Within PET-OMAD-S+D3(BJ) (machine-learned potential), ordered WS0.25Se1.75 (P3m1, trigonal) ((0001) plane strained biaxially by +1%) is found to have a volume of 19 Å³/atom.
the Rb-Hg compound Rb5Hg3 (P3m1, trigonal) was studied in PET-OMAD-S (machine-learned potential), where its volume equals 59 Å³/atom.
ordered MgS0.5Se0.5 (P-4m2, tetragonal) was studied in SevenNet-l3i5 (machine-learned potential), where its volume equals 25 Å³/atom.
Within SevenNet-l3i5 (machine-learned potential), Ge7C (P-43m) is found to have a volume of 21 Å³/atom.
MoTiS2Te2 (P-6m2, hexagonal) ((0001) plane strained biaxially by -1.5%) was studied in PBE+D3(BJ), where its volume equals 20 Å³/atom.
Within optB88-vdW, alpha-AuO2F6 is found to have a volume of 13 Å³/atom. In experiments on AuO2F6 (P-1), the volume is 13.27 Å³/atom (diffraction).
the Ag-Pt-Au compound AgPt3Au2 (C2, monoclinic) was studied in DFT (r2SCAN), where its volume equals 16 Å³/atom.
B2 YMg (Pm-3m, cubic) (relaxed from Pmma) was studied in DFT-PBEsol, where its volume equals 27 Å³/atom. Experiment gives it a volume of 27.20 Å³/atom (diffraction).
CdHgSe2 (P-4m2) was studied in RPBE, where its volume equals 32 Å³/atom.
Within DFT-PBE, NbW3Si8 (niobium tungsten silicide) (C2/m, monoclinic) is found to have a volume of 14 Å³/atom.
WTi2SnS8 (C2/m) (+1% uniaxial strain along [001]) was studied in DFT-PBE, where its volume equals 22 Å³/atom.
Within DFT-PBE, Cs2NaBiI6 (cesium sodium bismuth iodide) (I4/mmm, tetragonal) is found to have a volume of 49 Å³/atom.
ordered WS1.5Se0.5 (P3m1, trigonal) was studied in PBE+D3(BJ), where its volume equals 18 Å³/atom.
Within DFT-PBEsol, CrPtO2 (chromium platinum oxide) (C2/m, monoclinic) ((010) plane strained biaxially by +2%) is found to have a volume of 11 Å³/atom.
ScY2AlO6 (P-6m2) was studied in DFT (r2SCAN), where its volume equals 13 Å³/atom.
Ga3Se2S (Cm, monoclinic) was studied in PET-OMAD-S+D3(BJ) (machine-learned potential), where its volume equals 22 Å³/atom.
Within PET-OMat-S+D3(BJ) (machine-learned potential), ordered Ga0.5Al0.5N (Cm, monoclinic) is found to have a volume of 11 Å³/atom.
Li3Bi2PS6 (P-3m1) was studied in DFT-PBE, where its volume equals 20 Å³/atom.
Within DFT (LDA), ordered Ga1.5Al0.5O3 (Cm, monoclinic) (uniaxial [001] strain of +1.5%) is found to have a volume of 10 Å³/atom.
zinc-blende GaN (F-43m) (+1.2% biaxial strain in the (001) plane) was studied in CHGNet 0.3.0 (machine-learned potential), where its volume equals 12 Å³/atom. In the lab, unstrained GaN (P63mc) shows a volume of 11.52 Å³/atom (diffraction).
Within Stillinger-Weber (force field), HgZnS2 (P3m1) (+1% biaxial strain in the (10-10) plane) is found to have a volume of 23 Å³/atom.
Within PBE+D3(BJ), ordered ZrS1.5Se0.5 (P3m1, trigonal) (at p = 1 GPa) is found to have a volume of 22 Å³/atom.
Mo2Ag2Cu (I4mm) was studied in DFT-PBE, where its volume equals 16 Å³/atom.
Within DFT-PBE, Nd2Fe13Co4B2 (neodymium iron cobalt boride) (C2/m, monoclinic) is found to have a volume of 13 Å³/atom.